Simulation summary

## monoclinic Cr1 Mo5 N8 Zr2 (space group P2/m, No. 10), at p = 6 GPa
vdW-DF2 results
density of states N(E) averaged over approximately E_F ± 0.4 eV: 0.524 states/eV per atom

## monoclinic C6 Hf3 Nb1 Ta2 (space group C2/m, No. 12), (001) in-plane biaxial strain of +2%
GGA-PBE results
density of states N(E) averaged over approximately E_F ± 0.4 eV: 0.294 states/eV per atom
strain-induced change in total energy: 16.23 meV per atom
average in-plane stress (σ_xx + σ_yy)/2 (tensile > 0): 10.74 GPa

## TeSO6 (space group I4/mmm), at 7.5 GPa
GGA-PBE results
remark: doubtful: the average over energy may be far from the value at the Fermi level itself, and can even change the other way
density of states N(E) averaged over approximately E_F ± 0.4 eV: 0.661 states/eV per atom

## trigonal Al2 C4 Mo3 Ti3 (space group P3m1, No. 156), at p = 10 GPa
GGA-PBEsol results
density of states N(E) averaged over approximately E_F ± 0.4 eV: 0.391 states/eV per atom

## trigonal C9 Si3 Sn4 (space group P3m1, No. 156)
GGA-PBE results
density of states N(E) averaged over approximately E_F ± 0.4 eV: 0.168 states/eV per atom

## orthorhombic Ca2 O4 Ta1 (space group Cmce, No. 64), using the Ca2RuO4 cell parameters
r²SCAN results
density of states N(E) averaged over approximately E_F ± 0.4 eV: 0.315 states/eV per atom

## monoclinic C1 Pb3 (space group Pm, No. 6)
GGA-PBE results
density of states N(E) averaged over approximately E_F ± 0.4 eV: 0.376 states/eV per atom

## Nb4AlTe8 (space group F-43m)
GGA-PBE results
remark: doubtful
density of states N(E) averaged over approximately E_F ± 0.4 eV: 0.539 states/eV per atom

## MgCo6Ge6 (space group P6/mmm), +1% biaxial strain in the (10-10) plane
GGA-PBE results
density of states N(E) averaged over approximately E_F ± 0.4 eV: 0.631 states/eV per atom
strain-induced change in total energy: 2.964 meV per atom
average in-plane stress (σ_xx + σ_yy)/2 (tensile > 0): 3.373 GPa

## orthorhombic Mo1 Nb3 Se8 (space group Pmm2, No. 25), +3% equibiaxial strain in (010), other strain components zero
rev-vdW-DF2 results
remark: doubtful: the k-mesh, or the interpolation on it, may be too coarse
density of states N(E) averaged over approximately E_F ± 0.4 eV: 0.635 states/eV per atom

## VW2MoSi8 (space group P4/mmm)
r²SCAN results
density of states N(E) averaged over approximately E_F ± 0.4 eV: 0.206 states/eV per atom

## trigonal Au1 Cu5 Sn6 (space group P-3m1, No. 164), (10-10) in-plane biaxial strain of +1.5%
GGA-PBEsol results
density of states N(E) averaged over approximately E_F ± 0.4 eV: 0.330 states/eV per atom
strain-induced change in total energy: 2.977 meV per atom
average in-plane stress (σ_xx + σ_yy)/2 (tensile > 0): 1.859 GPa

## hexagonal ordered W0.5Mo0.5N (space group P-6m2, No. 187), P-6m2 configuration, 25% heteroatomic pairs
LAK results
density of states N(E) averaged over approximately E_F ± 0.4 eV: 0.555 states/eV per atom

## hexagonal Ge4 La1 Lu1 Ru6 (space group P6/mmm, No. 191), at p = 3 GPa
r²SCAN results
density of states N(E) averaged over approximately E_F ± 0.4 eV: 0.829 states/eV per atom

## monoclinic C4 Ta3 W1 (space group C2/m, No. 12), C2/m configuration, 46% heteroatomic pairs
GGA-PBE results
density of states N(E) averaged over approximately E_F ± 0.4 eV: 0.296 states/eV per atom

## tetragonal B2 Fe5 P1 (space group I4/mcm, No. 140), (001) in-plane biaxial strain of +4.5%
GGA-PBEsol results
density of states N(E) averaged over approximately E_F ± 0.4 eV: 0.950 states/eV per atom
spin polarisation in the vicinity of the Fermi level: -41.23 %
largest local magnetic moment (spin contribution): 1.975 μB
average in-plane stress (σ_xx + σ_yy)/2 (tensile > 0): 12.33 GPa
measured: unstrained B2 Fe5 P1 (tetragonal, I4/mcm): ordered moment = 1.73 μB (for Fe, magnetization)

## Cd3Ag2Cu7 (space group P-4m2), on the lattice of Au3Ag2Cu7
GGA-PBEsol results
remark: doubtful
density of states N(E) averaged over approximately E_F ± 0.4 eV: 0.306 states/eV per atom

## WMo2N3 (space group Cmc21)
r²SCAN results
density of states N(E) averaged over approximately E_F ± 0.4 eV: 0.447 states/eV per atom

## tetragonal tellurium (space group P4/mmm, No. 123)
GGA-PBEsol results
density of states N(E) averaged over approximately E_F ± 0.4 eV: 0.577 states/eV per atom

## tetragonal F1 Nb4 O5 Tl1 (space group P4/mmm, No. 123)
GGA-PBEsol results
density of states N(E) averaged over approximately E_F ± 0.4 eV: 0.244 states/eV per atom

## Ag5Pb2O6 (space group P-31m), +4.5% shear strain between [0001] and [11-20]
GGA-PBE results
density of states N(E) averaged over approximately E_F ± 0.4 eV: 0.103 states/eV per atom

## monoclinic C1 Ge3 Si6 Sn2 (space group Cm, No. 8)
SCAN results
density of states N(E) averaged over approximately E_F ± 0.4 eV: 0.098 states/eV per atom

## Fe8Co7Ni (space group P4/mmm), +0.5% biaxial strain in the (001) plane
GGA-PBE results
density of states N(E) averaged over approximately E_F ± 0.4 eV: 0.803 states/eV per atom
spin polarisation in the vicinity of the Fermi level: -60.46 %
largest local magnetic moment (spin contribution): 2.826 μB
strain-induced change in total energy: 0.349 meV per atom
average in-plane stress (σ_xx + σ_yy)/2 (tensile > 0): 1.089 GPa

## L10 MnNi
r²SCAN results
remark: doubtful: it relaxed to a cell whose proportions differ from the given one's by over 8%
density of states N(E) averaged over approximately E_F ± 0.4 eV: 0.560 states/eV per atom
largest local magnetic moment (spin contribution): 3.730 μB